First-principles data

In the lab, LaAlO3 (R-3c) shows a thermal conductivity of 9 W/(m K) (295 K).
Q: What does Boltzmann equation in the hybrid HSE06 give for rhombohedral perovskite LaAlO3?
A: The proportion of lattice thermal conductivity due to interband phonon tunnelling at room temperature (Boltzmann transport, HSE06) is 8.00 %, the HSE06 Boltzmann-transport lattice thermal conductivity anisotropy (highest/lowest direction) at room temperature is 1.33, the LTC in the most thermally resistive direction at room temperature from the phonon Boltzmann equation at the HSE06 level is 8.07 W/(m K), the HSE06-BTE average phonon linewidth normalized by frequency at room temperature is 2.20 % and the average lattice thermal conductivity at room temperature (HSE06) is 9 W/(m K).

Q: What does Boltzmann equation in the hybrid HSE06 give for CaZr(AsO4)2 (I-4m2)?
A: The proportion of lattice thermal conductivity due to interband phonon tunnelling at room temperature (Boltzmann transport, HSE06) is 4.38 %, the HSE06 Boltzmann-transport lattice thermal conductivity anisotropy (highest/lowest direction) at room temperature is 1.49, the LTC in the most thermally resistive direction at room temperature from the phonon Boltzmann equation at the HSE06 level is 7.24 W/(m K), the HSE06-BTE average phonon linewidth normalized by frequency at room temperature is 1.57 % and the average lattice thermal conductivity at room temperature (HSE06) is 8.42 W/(m K).

Q: What does Boltzmann equation in the hybrid HSE06 give for CsAgCuTaTe4 (Pma2)?
A: The proportion of lattice thermal conductivity due to interband phonon tunnelling at room temperature (Boltzmann transport, HSE06) is 13.68 %, the HSE06 Boltzmann-transport lattice thermal conductivity anisotropy (highest/lowest direction) at room temperature is 4.61, the LTC in the most thermally resistive direction at room temperature from the phonon Boltzmann equation at the HSE06 level is 0.13 W/(m K), the HSE06-BTE average phonon linewidth normalized by frequency at room temperature is 4.16 % and the average lattice thermal conductivity at room temperature (HSE06) is 0.44 W/(m K).

Q: What does Boltzmann equation in the hybrid HSE06 give for CaFeSn(PO4)3 (R3c)?
A: The proportion of lattice thermal conductivity due to interband phonon tunnelling at room temperature (Boltzmann transport, HSE06) is 27.37 % and the HSE06-BTE average phonon linewidth normalized by frequency at room temperature is 3.63 %.